DFT results

Formula & Symmetry & System & Method & Remark & Result & experiment \\
\hline
monoclinic ordered Hf0.25Zr0.5Ti0.25Si & Pm & - & PBE & - & a-axis lattice constant 5.239 Å; unit-cell parameter b 3.764 Å; unit cell dimension c 6.881 Å; calculated density 6.379 g/cm³; average nearest-neighbor distance ⟨dNN⟩ 2.576 Å; angle between the a and c axes of the conventional cell 90.47 degrees & - \\
rhombohedral ordered Ba0.25Sr0.75F2 & R-3m & -0.5% isotropic strain within the (0001) plane & WC & doubtful & direction-averaged hole mass mh (harmonic mean) 2.886 m0 & - \\
rhombohedral ordered Sn0.5Ge0.5S0.5Te0.5 & R3m & under +1.12% shear between [1-100] and [0001] & optB88-vdW & - & effective mass of electrons 0.23 m0 & - \\
In6GaAlAs8 & Pm & - & PET-OMAD-S (machine-learned potential) & - & E_form -0.22 eV/atom & - \\
tetragonal ordered Cd0.2Zn0.8Se & I-4m2 & +1.2% isotropic strain within the (001) plane & PBE & - & effective mass of electrons 0.08 m0 & - \\
cubic LaSnAlTiO6 & F-43m & -3.6% [001] uniaxial strain & HSE06 & - & computed bandgap energy 2.64 eV & - \\
KTaO3 & Amm2 & - & LDA & - & E_form -3.02 eV/atom & KTaO3 (perovskite, Pm-3m): formation enthalpy = -1408 kJ/mol (powder, calorimetry) \\
MoTiCN & Pm & on the lattice of CrTiCN & HSEsol & - & computed bandgap energy 0.00 eV & - \\
trigonal MgGeNP & P3m1 & +1% [11-20] uniaxial strain & LAK & - & direction-averaged hole mass mh (harmonic mean) 0.399 m0 & - \\
monoclinic Ge3C & Cm & - & PBE & - & E_form 0.46 eV/atom & - \\
orthorhombic Co2FeAl intermetallic & Cmcm & - & MACE-MPA-0 (machine-learned potential) & - & atomic volume 11.7 Å3/atom & - \\
orthorhombic titanium molybdenum nitride Ti3MoN2 & Imm2 & -1.5% [001] uniaxial strain & revTPSS & - & average DOS within approximately ±0.2 eV of the Fermi level 0.686 states/eV per atom & - \\
rhombohedral ordered LiTa0.5Nb0.5O3 & R3 & 4.5 GPa & r²SCAN & - & direction-averaged hole mass mh (harmonic mean) 2.181 m0 & - \\
CoNi3Sn4 & R3 & - & LDA & doubtful: it includes the strain energy of another functional's geometry & E_form 0.09 eV/atom & - \\
orthorhombic LiCuB2C2 & Imm2 & +1.6% [001] uniaxial strain, lateral dimensions fixed & PBEsol & - & average nearest-neighbor distance ⟨dNN⟩ 1.758 Å; minimum first-shell coordination distance d_min of B 1.591 Å; longest B–X distance (X = first-shell neighbor) 1.622 Å & - \\
rhombohedral niobium cobalt nickel silicide Nb2CoNiSi2 & R-3m & - & LDA & doubtful: it includes the strain energy of another functional's geometry & E_form -0.20 eV/atom & - \\